First-principles data

## O₂PbSeTi in Pmm2
PBEsol results
density ρ: 6.951 g/cm3
mean distance to the closest neighbouring atom: 2.151 Å
cell length a: 3.696 Å
b lattice parameter: 5.048 Å
lattice parameter c: 4.687 Å
Se-site bond length averaged over the 2 nearest neighbours: 2.569 Å

## GeLaO₈SiTa in I-4m2, (100) biaxial strain, ε = -1.5%
PBEsol results
lattice parameter c: 6.040 Å
density ρ: 6.281 g/cm3
mean distance to the closest neighbouring atom: 1.786 Å
shortest center-to-vertex distance in the O coordination polyhedron: 1.661 Å
longest center-to-vertex distance in the O coordination polyhedron: 1.755 Å
perpendicular strain ε_⊥ along the (100) normal: 0.900 %

## GeHf₅N₈ in Pm
LDA results
calculated bandgap: 1.35 eV

## α-trimagnesium dibismuthide in P-3m1
PBE results
remark: doubtful
second-order elastic constant C44: 14.56 GPa
ν_H: 0.335
longitudinal wave velocity of the polycrystalline aggregate: 3.230 km/s
S-wave velocity of the polycrystalline material: 1.610 km/s
Debye temperature from elastic constants: 175.1 K
experiment: longitudinal speed of sound = 3.12 km/s (polycrystal, resonant ultrasound spectroscopy), transverse speed of sound = 1.522 km/s (polycrystal, resonant ultrasound spectroscopy), Debye temperature = 175 K (single crystal, calorimetric, T^3 term of low-temperature heat capacity)